{"compound": "PdCoSi₂", "space_group": "P2₁, No. 4", "method": "r2SCAN", "DOS within ~0.2 eV of EF [states/eV per atom]": 0.409}
{"compound": "BiAu₂Ag", "space_group": "F4̄3m, No. 216", "method": "PBE", "DOS within ~0.2 eV of EF [states/eV per atom]": 0.402, "mean magnitude of the group velocity on the Fermi surface [10⁵ m/s]": 9.986}
{"compound": "Sb₂Se₃", "space_group": "Pnma, No. 62", "system": "-1.5% uniaxial strain parallel to [010]", "method": "PBE+D3", "cell volume per atom [Å^3/atom]": 28.1, "experiment": "unstrained Sb2Se3 (Pnma): volume = 27.09 Å³/atom (diffraction)"}
{"compound": "Nb₄C₂PS", "space_group": "P6̄m2, No. 187", "system": "biaxial ε∥ = +2.4%, (0001) plane", "method": "PBE", "cell length a [angstrom]": 3.382, "unit cell dimension c [angstrom]": 11.39, "density ρ [g/cm^3]": 6.751, "nearest-neighbor distance averaged over all atoms [angstrom]": 2.332, "shortest S–X distance (X in the first shell) [angstrom]": 2.641, "distance from sulfur to the furthest atom in its first coordination sphere [angstrom]": 2.641}
{"compound": "ordered Sn₀.₅Si₀.₅O₂", "space_group": "Cmmm, No. 65", "system": "(001) in-plane biaxial strain of -3%, no out-of-plane cell relaxation", "method": "SCAN", "ΔE vs. the undeformed cell [meV per atom]": 36.74, "average in-plane normal stress (+ tensile, − compressive) [GPa]": -20.85}
{"compound": "Zr₃GeO₈", "space_group": "Pmmm, No. 47", "method": "PBEsol", "orientationally averaged effective hole mass (harmonic average) [mₑ]": 2.070}
{"compound": "ordered ZrSi₀.₇₅Ge₀.₂₅", "space_group": "P2/m, No. 10", "method": "rev-vdW-DF2", "DOS within ~0.2 eV of EF [states/eV per atom]": 0.397}
{"compound": "γ-Nb₄N₃", "system": "biaxial ε∥ = +2%, (001) plane", "method": "PW91", "calculated Eg [eV]": 0.00, "experiment": "unstrained Nb4N3 (tetragonal, I4/mmm): band gap = 0 eV (a metal, no gap)"}
{"compound": "Ni₂SrGe₂", "space_group": "I4/mmm, No. 139", "method": "PET-OMat-S (machine-learned potential)", "cell volume per atom [Å^3/atom]": 18.1}
{"compound": "CaF2-type NiSi₂", "system": "+1% uniaxial strain parallel to [111]", "method": "PBEsol", "cell volume per atom [Å^3/atom]": 13.2, "experiment": "unstrained NiSi2 (Fm-3m): volume = 13.17 Å³/atom (diffraction)"}
{"compound": "Hf2SnSiO8", "space_group": "Cmm2", "method": "MACE-MPA-0 (machine-learned potential)", "cell volume per atom [Å^3/atom]": 11.4}
{"compound": "AlIn₂P₂As", "space_group": "Cm, No. 8", "system": "+2% uniaxial strain parallel to [010]", "method": "PBEsol", "ΔE vs. the undeformed cell [meV per atom]": 2.710, "longitudinal stress in uniaxial tension (+) or compression (−) [GPa]": 1.781}
{"compound": "LiCs₂SbI₆", "space_group": "Fm3̄m, No. 225", "system": "at 6 GPa", "method": "PET-OMAD-S (machine-learned potential)", "cell volume per atom [Å^3/atom]": 32.9}
{"compound": "Al₂BiYO₆", "space_group": "R32, No. 155", "method": "r2SCAN", "calculated Eg [eV]": 3.17}
{"compound": "AlInScN₃", "space_group": "P3m1, No. 156", "system": "P3m1 site ordering, fraction of unlike pairs = 25%", "method": "PBEsol", "cell volume per atom [Å^3/atom]": 10.7}
{"compound": "AlGaYN₃", "space_group": "P3m1, No. 156", "method": "r2SCAN", "remark": "without LO-TO splitting", "maximum zone-center phonon frequency (no LO-TO splitting) [cm⁻¹]": 682}
{"compound": "AuLi₃F₄", "space_group": "I4/mmm, No. 139", "method": "PBE", "calculated Eg [eV]": 0.00}
{"compound": "LiMg2", "space_group": "P63/mmc", "system": "+2% uniaxial strain along [0001]", "method": "PBE", "ΔE vs. the undeformed cell [meV per atom]": 1.453, "longitudinal stress in uniaxial tension (+) or compression (−) [GPa]": 1.280}
{"compound": "ordered Ga₀.₅Al₁.₅O₃", "space_group": "Cm, No. 8", "method": "HSE06@PBE", "calculated Eg [eV]": 5.70, "experiment": "Ga0.5Al1.5O3 (alloy, R-3c): band gap = 7.88 eV (film, XPS energy-loss onset)"}
{"compound": "B2 RhAl", "method": "PBEsol", "density ρ [g/cm^3]": 8.211, "nearest-neighbor distance averaged over all atoms [angstrom]": 2.574, "cell length a [angstrom]": 2.973, "average Al-site bond length (8 nearest neighbors) [angstrom]": 2.574, "experiment": "density = 8.1 g/cm³ (X-ray), a = 2.986 Å (CsCl type)"}
{"compound": "AlIn₂P₃", "space_group": "P3m1, No. 156", "method": "PBE", "cell volume per atom [Å^3/atom]": 24.5}
{"compound": "In₃PSb₂", "space_group": "I4̄m2, No. 119", "method": "WC", "cell volume per atom [Å^3/atom]": 31.4}
{"compound": "ordered MnAs₀.₂₅P₀.₇₅", "space_group": "P6̄m2, No. 187", "method": "MACE-MPA-0 (machine-learned potential)", "remark": "doubtful: it relaxed to a cell whose proportions differ from the given one's by over 8%; without LO-TO splitting", "maximum zone-center phonon frequency (no LO-TO splitting) [cm⁻¹]": 310}
{"compound": "FeOCl", "space_group": "P2/c, No. 13", "method": "HSE03", "maximum atom-resolved spin moment [μB]": 3.875}
{"compound": "Sr2ZrNbO6", "space_group": "I4/m", "method": "AM05", "DOS within ~0.2 eV of EF [states/eV per atom]": 0.226, "relative total energy (P4/mmm phase taken as zero) [meV per atom]": -17.68}
{"compound": "MnLiS₂", "space_group": "R3̄m, No. 166", "method": "PBE", "remark": "not the ground state", "DOS within ~0.2 eV of EF [states/eV per atom]": 0.443, "mean magnitude of the group velocity on the Fermi surface [10⁵ m/s]": 3.385, "spin polarization around the Fermi energy [%]": 82.48, "maximum atom-resolved spin moment [μB]": 3.655}
{"compound": "ZnCa₅O₆", "space_group": "P6̄m2, No. 187", "system": "(0001) in-plane biaxial strain of +3%, no out-of-plane cell relaxation", "method": "GLLB-SC", "calculated Eg [eV]": 4.49}
{"compound": "Th", "space_group": "Im-3m", "method": "SevenNet-l3i5 (machine-learned potential)", "energy relative to fcc [meV per atom]": 76.71}
{"compound": "ZrO₂", "space_group": "Ccce, No. 68", "system": "constrained to the TiO₂ lattice", "method": "PBEsol", "electron band mass [mₑ]": 1.08}
{"compound": "HfZr4Se10", "space_group": "R-3m", "method": "r2SCAN", "cell volume per atom [Å^3/atom]": 22.4}
{"compound": "ZnCd₂Cl₆", "system": "sheet, constrained to the Mg₂ZnCl₆ lattice", "method": "HSE06@PBE", "calculated Eg [eV]": 5.41}
{"compound": "Sn₃BaO₄", "space_group": "Cm, No. 8", "system": "at 2 GPa", "method": "rev-vdW-DF2", "cell volume per atom [Å^3/atom]": 17.7}